Simulation summary

Crystal & Symmetry & System & Theory & Remark & Result & experimental value \\
\hline
C14H26PdO6 & P-1 & - & DFT-HSE06 & doubtful & electron effective mass 3.45 m₀ & - \\
rhombohedral Cr$_{3}$GaHfSe$_{8}$ & R3m & parallel spins & DFT (LDA) & - & magnetic moment 0.68 μB per atom & - \\
BaSrZr2O6 & Amm2 & -2% biaxial strain in the (100) plane & rigid-ion Morse (force field) & - & volume 14.1 Å³ per atom & - \\
monoclinic In$_{5}$P$_{2}$Bi$_{2}$Sb & C2 & - & DFT-PBEsol & - & volume 31.6 Å³ per atom & - \\
trigonal Pd$_{3}$Ga$_{2}$ & P$\bar{3}$m1 & - & DFT-PBEsol & - & volume 15.5 Å³ per atom & - \\
Cs2NaMnH6 & P-3m1 & - & AM05+SOC & - & highest spin moment of any atom 2.113 μ_B; max. abs. orbital moment on a single atom 0.057 μ_B & - \\
tetragonal Ag$_{6}$CdGa & P4/mmm & - & LDA (VWN) & - & N(E) within ~0.2 eV of E$_{F}$ 0.322 states/eV per atom & - \\
tetragonal TaPt$_{5}$ & P4/mmm & - & DFT-r2SCAN & - & N(E) within ~0.2 eV of E$_{F}$ 1.155 states/eV per atom & - \\
OsS2Br12 & C2/m & at 0.5 GPa & r2SCAN+rVV10 & - & magnetic moment 0.13 μB per atom & - \\
tetragonal Ca$_{2}$FeO$_{3}$Br & P4/nmm & - & PBEsol+SOC & not the ground state & magnetic moment 0.61 μB per atom & - \\
Na5BiO5 & C2/m & - & DFT-r2SCAN & - & average distance from the Na site to the atoms in its nearest-neighbour shell 2.325 angstrom & - \\
Nb2WSi3C6 & P3m1 & +2% uniaxial strain along [1-100] & DFT (LDA) & - & N(E) within ~0.4 eV of E$_{F}$ 0.286 states/eV per atom & - \\
CsCl-type CdLa & Pm$\bar{3}$m & - & PET-MAD-S 1.6 (machine-learned potential) & - & G$_{H}$ 10.47 GPa; Young's modulus (Voigt–Reuss–Hill average) 29.27 GPa; C$_{11}$ 51.05 GPa; C$_{12}$ 45.60 GPa; C$_{44}$ 23.43 GPa; ν (Hill average) 0.397 & - \\
monoclinic CHN$_{5}$O$_{3}$ & Cc & - & r2SCAN+D3(BJ) & - & volume 10.9 Å³ per atom & volume = 11.22 Å³/atom (173 K, diffraction) \\
Fe & Fm-3m & +0.5% uniaxial strain along [111] & PET-OMat-S (machine-learned potential) & - & volume 10.4 Å³ per atom & unstrained Fe (Fm-3m): volume = 11.58 Å³/atom (diffraction) \\
monoclinic Mg$_{2}$Cd$_{5}$STe$_{6}$ & Cm & - & DFT-HSE06 & - & calculated direct band gap 1.773 eV & - \\